First-principles data

Formula & Symmetry & Case & Method & Remark & Result & experiment \\
\hline
PdCu$_{2}$Sn$_{2}$ & P$\bar{6}$m2, #187 & - & r²SCAN & - & frequency of the lowest Γ-point optical mode (negative values denote imaginary frequencies) 34.33 cm^-1 & - \\
TiSnS$_{3}$Se & C2/m, #12 & - & rSCAN & - & density of states within about 0.4 eV of the Fermi energy 0.157 states/eV per atom & - \\
ZrPd$_{3}$Au$_{2}$ & Cmmm, #65 & - & WC & - & density of states within about 0.2 eV of the Fermi energy 0.358 states/eV per atom & - \\
Sc$_{6}$Cu$_{4}$AlIn & I4/mmm, #139 & - & PET-OMat-S (machine-learned potential) & - & atomic volume 18.5 Å³ per atom & - \\
anatase TiO2 & I41/amd & +0.8% uniaxial strain along [001] & LMBJ & - & computed band-gap energy 3.35 eV & unstrained TiO2 (anatase, I41/amd): band gap = 3.2 eV \\
FrCsPb$_{2}$F$_{6}$ & Fm$\bar{3}$m, #225 & - & PET-MAD-S 1.6+D3(BJ) (machine-learned potential) & - & atomic volume 22.4 Å³ per atom & - \\
germanium-III & - & (001) in-plane biaxial strain of +1.5% & GGA-PBEsol & - & energy relative to the unstrained structure 4.342 meV per atom; avg. in-plane stress (+ = tension) 2.212 GPa & - \\
NbRu$_{5}$ & P$\bar{6}$2m, #189 & - & optB88-vdW & - & atomic volume 14.6 Å³ per atom & - \\
Y$_{2}$PdZnAl$_{4}$ & Amm2, #38 & - & PET-OMat-S (machine-learned potential) & - & E$_{form}$ -0.61 eV/atom & - \\
cubic inverse perovskite Ca$_{3}$GeO & - & at 2 GPa & GGA-PBEsol & - & atomic volume 19.8 Å³ per atom & Ca3GeO (Pm-3m) at ambient pressure: volume = 21.14 Å³/atom (diffraction) \\
Ag$_{2}$Al$_{2}$Se$_{3}$Te & C2, #5 & (001) in-plane biaxial strain of -3% & HSE & - & computed lowest direct bandgap 2.291 eV & - \\
Ag8Al & I4/mmm & -1.5% biaxial strain in the (110) plane & rev-vdW-DF2 & - & density of states within about 0.2 eV of the Fermi energy 0.273 states/eV per atom & - \\
Mg2CdZnSe4 & P-4m2 & +2% biaxial strain in the (110) plane & r²SCAN & - & relative change in the (110) interplanar spacing -2.784 % & - \\
Mo$_{4}$S$_{7}$Se & Cm, #8 & - & r²SCAN & doubtful: it includes the strain energy of another functional's geometry & E$_{form}$ -0.97 eV/atom & - \\
CaIr$_{2}$B$_{2}$ & Fddd, #70 & - & HSE12s & - & computed band-gap energy 0.00 eV & - \\
HfZrCSe & P$\bar{6}$m2, #187 & at the lattice parameters of HfZrCS & DFT-LDA & - & density of states within about 0.2 eV of the Fermi energy 0.160 states/eV per atom & - \\
Mg2CdZn2O5 & R-3m & - & HSE & - & computed band-gap energy 3.17 eV & - \\
CaPd$_{2}$P$_{2}$ & P4/mmm, #123 & - & HSE & - & computed band-gap energy 0.00 eV & CaPd2P2 (ThCr2Si2 type, I4/mmm): band gap = 0 eV (a metal, no gap) \\
W$_{2}$RuNi & Pmm2, #25 & - & SevenNet-l3i5 (machine-learned potential) & - & E$_{form}$ 0.03 eV/atom & - \\
Ta$_{2}$SiGe$_{3}$ & Cm, #8 & at the lattice parameters of Mo$_{2}$SiGe$_{3}$ & r²SCAN & - & bulk resistivity at room temperature 8.5 micro-ohm cm & unstrained TaGe1.5Si0.5 (alloy, P6222): resistivity = 46 μΩ cm (298 K) \\
CSbO$_{3}$ & R$\bar{3}$m, #166 & at the lattice parameters of CBiO$_{3}$ & HSE06+D3 & - & computed lowest direct bandgap 2.537 eV & - \\
Nb$_{2}$AuC & P6$_{3}$/mmc, #194 & - & HSE & - & computed band-gap energy 0.00 eV & - \\
Sr$_{2}$SH$_{2}$ & I4/mmm, #139 & - & N12 & - & CBM effective mass 0.48 m₀ & - \\
Ag$_{2}$CdSiSe$_{4}$ & I$\bar{4}$2m, #121 & +1% [001] uniaxial strain & B3LYP+SOC & - & atomic volume 27.4 Å³ per atom & - \\